DFT results

K2Sc2Se3S (space group #160) was studied in HSE06 hybrid DFT, where its calculated least direct gap equals 3.01 eV.
MoSe2S2 (space group #148) was studied in r2SCAN meta-GGA, where its share of sunlight that a flat surface absorbs equals 66 %, its transmittance of daylight through a film 200 nm thick equals 3 %, its ratio of the second-greatest to the greatest of the three principal plasma energies equals 1, its reflectance at 555 nm equals 16 %, its plasmonic quality −ε1/ε2 at 555 nm equals 0.00 and its contrast of the reflectance between polarisations at 555 nm equals 3 points.
Within r2SCAN, from the optical spectrum, CaThSe2 (space group #166) is found to have a plasma energy of the free electrons of 3.52 eV.
Measurements on LaTaON2 (alloy, C2/m) find a static permittivity of 200. LaTaON2 (space group #9) was studied in r2SCAN meta-GGA, where its static dielectric constant equals 96.9.
Within r2SCAN meta-GGA, LiLaI2 (space group P-6m2) is found to have a net magnetic moment of 0.00 μB per atom.
Experiment gives ZrV2O7 (Pa-3) a highest zone-centre phonon of 1023 cm⁻¹ (powder, 295 K, Raman). Within HSE06 hybrid DFT, ZrV2O7 (space group #166) (remark: without LO-TO splitting) is found to have a highest zone-center phonon frequency of 1054 cm⁻¹.
ScNb4GaSi2 (space group #12) was studied in r2SCAN meta-GGA, where its net magnetic moment equals 0.00 μB per atom.
YSiB3O8 (space group #14) was studied in r2SCAN meta-GGA, where its share of the strongest infrared line between 770 and 1250 cm⁻¹ in the strength of all equals 10 %, its strength of the strongest infrared line between 770 and 1250 cm⁻¹ equals 1302 km/mol per formula unit and its strength per volume of all the infrared lines between 770 and 1250 cm⁻¹ equals 75.76 km/mol per Å³.
Within r2SCAN meta-GGA, Ag2ZrCl6 (space group P-31m) is found to have a density of 3.93 g/cm³, an energy above competing phases of -3 meV/atom and a cohesive energy of 3.59 eV/atom.
In experiments on Ca2CdAs2 (Cmc21), the volume is 25.44 Å³/atom (296 K, diffraction). Ca2CdAs2 (space group #36) was studied in r2SCAN+rVV10, where its volume equals 25.1 Å³ per atom.
Within r2SCAN meta-GGA, KLaSn2O6 (space group #31) is found to have a density of 6.39 g/cm³, an energy above competing phases of 35 meV/atom and a cohesive energy of 5.18 eV/atom.
Within r2SCAN+rVV10, SnI2 (space group #62) is found to have a volume of 39.8 Å³ per atom.